Calculated properties

At the r2SCAN meta-GGA level, a neutral Se vacancy (next to 4 Pb and 2 Sn) in PbSnSeTe (space group Pmm2) (32-atom cell, from the pure elements) shows an E_f of 2.33 eV.
At the rSCAN level, monoclinic Si3Ge2Sn (space group Cm) shows a directionally averaged hole effective mass (harmonic mean) of 0.145 m_e.
According to r2SCAN+D4, a neutral arsenic monovacancy (V_As) (3-fold site) in trigonal AlB3P2As2 (space group P3m1) (32-atom cell, from the pure elements) (remark: doubtful: it includes the strain energy of another functional's geometry) has an E_f of 2.90 eV.
According to M06-SX, a neutral gallium monovacancy (V_Ga) (site 1 of 2) in tetragonal BaSrGa2Al2 (space group P4mm) (24-atom cell) has an average DOS within approximately ±0.4 eV of the Fermi level of 0.321 states/eV per atom.
At the HSE06 hybrid DFT level, a neutral Co vacancy in CoTeS2 (space group R-3m) (28-atom cell, from the pure elements) (remark: doubtful: it includes the strain energy of another functional's geometry) shows an E_f of 2.32 eV.
At the mBEEF level, the (010) surface of Cu2SiS2Se (space group Imm2) (5.5 Å film) shows an ionization energy of 5.03 eV.
According to HSE06+D3, a 2D slab of orthorhombic In2SeS (space group Pmn2_1) (1 layer) has an ionization energy of 6.63 eV.
According to DFT (PBEsol), rhombohedral RuCo2Ni(11-20) surface (space group R3m) (5.1 Å film) has a mean NN distance of 2.363 Å, a vertical distance between the film's topmost and bottommost nuclei of 3.673 Å and a minimum nearest-neighbour distance of 2.320 Å.
At the DFT (PBEsol) level, monoclinic MgCdZn4O6 (space group C2/m) shows a lowest optical phonon frequency at Γ (imaginary shown as negative) of 87.66 cm^-1.
According to r2SCAN+D3(BJ), a 2D slab of rhombohedral Ag2TeCl6 (space group R-3) (1 layer) (remark: doubtful) has an average electron effective mass of 1.05 m_e.
At the r2SCAN meta-GGA level, lead on the gallium site (Pb_Ga) (site 2 of 2) in monoclinic Ga2Al3BAs6 (space group Pm) (1 in 4) (remark: doubtful) shows a substitutional energy of 2.03 eV.
According to HSE06 hybrid DFT, a neutral oxygen monovacancy (V_O) in cubic CsTe2O6 (space group Fd-3m) (36-atom cell, from the pure elements) (remark: doubtful: it includes the strain energy of another functional's geometry) has an E_f of 0.66 eV.
According to optB88-vdW, a neutral tin monovacancy (V_Sn) (site 3 of 3) in hexagonal SrNb6Sn6 (space group P6/mmm) (26-atom cell, from the pure elements) (remark: doubtful: it includes the strain energy of another functional's geometry) has an E_f of 2.92 eV.
At the HSE06 hybrid DFT level, rhombohedral TeO3 (space group R-3c) shows a calculated widest DOS gap near the Fermi level EF of 2.869 eV and a calculated energy gap between occupied and unoccupied states of 2.869 eV. When TeO3 (R-3c) is measured, the band gap is 3.25 eV (VF3-type rhombohedral (phase I, beta-TeO3), powder).
According to BLYP, NaSr2Ta3O9 (space group P-3m1) has an average DOS within approximately ±0.4 eV of the Fermi level of 0.195 states/eV per atom.
According to r2SCAN meta-GGA, tungsten on the niobium site (W_Nb) in half-Heusler NbCoGe (1 in 8) has a length of lattice vector a of 5.661 Å, a mean dopant-site bond length (CN = 4) of 2.406 Å and a relative change in volume per atom of -0.506 %.